Q: What does PBEsol give for ordered In$_{0.25}$Ga$_{0.25}$Al$_{0.5}$N (space group P-6m2, hexagonal) (at 4 GPa)?
A: The theoretical E$_{g}$^dir is 1.861 eV.

Q: What does HSE06@PBE give for BN (space group P-6m2) (+1% uniaxial strain along [11-20], other dimensions held)?
A: The theoretical E$_{g}$^dir is 5.787 eV.
In experiments on BN (hexagonal (h-BN), P63/mmc), the smallest direct gap is 6.4 eV (film, 300 K, photocurrent spectroscopy).

Q: What does mBJ give for Ga3Sc2AlPN5 (space group P3) (+4.5% biaxial strain in the (11-20) plane, other dimensions held)?
A: The theoretical E$_{g}$^dir is 2.880 eV.

Task: estimate the HSE06@PBE result for ordered In$_{0.5}$Ga$_{0.5}$P (space group P3m1, trigonal) (+2% uniaxial strain along [0001], other dimensions held).
Answer: theoretical E$_{g}$^dir 1.327 eV
In the lab, unstrained In0.5Ga0.5P (alloy, F-43m) shows a band gap of 1.9 eV (298 K, direct, random alloy (disordered Ga/In)).

Task: estimate the HSE06@PBE result for cubic GaAs (-0.8% biaxial strain in the (001) plane).
Answer: theoretical E$_{g}$^dir 0.914 eV
Experiment gives unstrained GaAs (zincblende, F-43m) a band gap of 1.42 eV (298 K).

Q: What does HSE06 give for CuP$_{2}$ (space group P2$_{1}$/c, monoclinic)?
A: The theoretical E$_{g}$^dir is 1.571 eV.

Q: What does MS2 give for B$_{2}$AlP$_{2}$Sb (space group P3m1, trigonal) (on the lattice of B2AlP2As)?
A: The theoretical E$_{g}$^dir is 1.686 eV.

Q: What does HSE06 give for BPO$_{4}$ (space group P3$_{1}$21, trigonal) (at 15 GPa)?
A: The theoretical E$_{g}$^dir is 10.22 eV.

Task: estimate the PBEsol result for ordered Zr$_{0.5}$Ti$_{0.5}$O$_{2}$ (space group P2$_{1}$/m, monoclinic).
Answer: theoretical E$_{g}$^dir 3.346 eV
Experiment gives Zr0.5Ti0.5O2 (alloy, Pbcn) a band gap of 3.65 eV (diffuse reflectance at room temperature).

Task: estimate the PBE result for β-CuBr (space group P63mc).
Answer: theoretical E$_{g}$^dir 0.466 eV
Experiment gives CuBr (zinc blende, F-43m) a band gap of 2.91 eV (300 K).

Q: What does GW (G0W0 from LDA) give for PbTiO3 (space group P4mm)?
A: The theoretical E$_{g}$^dir is 3.738 eV.

Task: estimate the PBEsol result for wurtzite GaN (-1% uniaxial strain along [1-100]).
Answer: theoretical E$_{g}$^dir 1.562 eV
Experimentally, unstrained GaN (wurtzite, P63mc) has a band gap of 3.5 eV.

Task: estimate the HSE06@PBE result for ordered Ba$_{0.5}$Ca$_{0.5}$HfO$_{3}$ (space group P4/mmm, tetragonal).
Answer: theoretical E$_{g}$^dir 5.462 eV

Q: What does GW (G0W0 from PBE) give for VCoSi (space group F-43m, cubic) (+3% uniaxial strain along [001], other dimensions held)?
A: The theoretical E$_{g}$^dir is 1.621 eV.

Task: estimate the PBE result for ordered Sn$_{0.5}$Ge$_{0.5}$O$_{2}$ (space group Cmmm, orthorhombic) (-1.5% uniaxial strain along [001]).
Answer: theoretical E$_{g}$^dir 0.146 eV

Q: What does GW (G0W0 from PBE) give for ordered MgSn$_{0.5}$Si$_{0.5}$O$_{3}$ (space group Cm, monoclinic)?
A: The theoretical E$_{g}$^dir is 4.681 eV.

Task: estimate the HSE06@PBE result for α-AlH$_{3}$ (+1% uniaxial strain along [0001]).
Answer: theoretical E$_{g}$^dir 3.272 eV
Measurements on unstrained AlH3 (R-3c) find an optical gap of 3.72 eV (powder, UV-vis diffuse reflectance absorption edge).

Q: What does WC give for a two-dimensional crystal of ordered WSe$_{1.5}$S$_{0.5}$ (+3% uniaxial strain along a shortest lattice vector)?
A: The theoretical E$_{g}$^dir is 1.481 eV.

Q: What does HSE06@PBE give for fergusonite YNbO4 (space group C2/c)?
A: The theoretical E$_{g}$^dir is 5.755 eV.
In experiments on it, the optical gap is 4.3 eV (luminescence excitation spectrum).

Q: What does PBE give for K$_{2}$GeBr$_{6}$ (space group P4/mnc, tetragonal)?
A: The theoretical E$_{g}$^dir is 0.963 eV.

Q: What does GW (G0W0 from PBEsol) give for ordered Mg$_{0.25}$Zn$_{0.75}$O (space group P3m1, trigonal) (+1.6% biaxial strain in the (0001) plane)?
A: The theoretical E$_{g}$^dir is 2.528 eV.
Experiment gives Mg0.25Zn0.75O (alloy, P63mc) a band gap of 3.83 eV (film, optical absorption).

Task: estimate the r2SCAN result for SbTiNbO6 (space group P-1) (+1% biaxial strain in the (001) plane, other dimensions held).
Answer: theoretical E$_{g}$^dir 2.539 eV

Task: estimate the HSE06@PBE result for ordered Al$_{1.5}$Ga$_{0.5}$O$_{3}$ (space group R3, rhombohedral) (+1% biaxial strain in the (0001) plane).
Answer: theoretical E$_{g}$^dir 6.414 eV
Experimentally, Al1.5Ga0.5O3 (alloy, R-3c) has a band gap of 7.88 eV (film, XPS energy-loss onset).

Task: estimate the AM05 result for NaLi5Bi2 (space group P3m1).
Answer: theoretical E$_{g}$^dir 0.484 eV

Task: estimate the HSE06@PBE result for YGaAl$_{6}$N$_{8}$ (space group Pm, monoclinic).
Answer: theoretical E$_{g}$^dir 4.596 eV

Q: What does LDA give for zinc-blende GeC (space group F-43m, cubic) (+3.6% uniaxial strain along [111])?
A: The theoretical E$_{g}$^dir is 2.669 eV.

Task: estimate the HSE06@PBE result for SeSi$_{3}$O$_{8}$ (space group C2, monoclinic).
Answer: theoretical E$_{g}$^dir 5.521 eV

Q: What does HSE06 give for NaAuRe$_{2}$O$_{8}$ (space group I-4, tetragonal)?
A: The theoretical E$_{g}$^dir is 2.469 eV.

Task: estimate the GW (G0W0 from PBE) result for LaTaO$_{4}$ (space group I-4m2, tetragonal).
Answer: theoretical E$_{g}$^dir 4.431 eV

Q: What does PBE0 give for ordered In$_{0.5}$Al$_{0.5}$As$_{0.25}$P$_{0.25}$Sb$_{0.5}$ (space group Pmm2, orthorhombic) (-3% uniaxial strain along [100]) (remark: doubtful: the run may have ended in a false, metastable or unconverged electronic or spin state)?
A: The theoretical E$_{g}$^dir is 0.361 eV.

Q: What does PBE0 give for FeGa3 (space group P42/mnm) (+2.4% biaxial strain in the (001) plane, other dimensions held)?
A: The theoretical E$_{g}$^dir is 1.994 eV.

Task: estimate the vdW-DF-C09 result for ordered Hf$_{0.25}$Zr$_{0.75}$O$_{2}$ (space group Pmmm, orthorhombic) (on the lattice of HfTi3O8).
Answer: theoretical E$_{g}$^dir 3.829 eV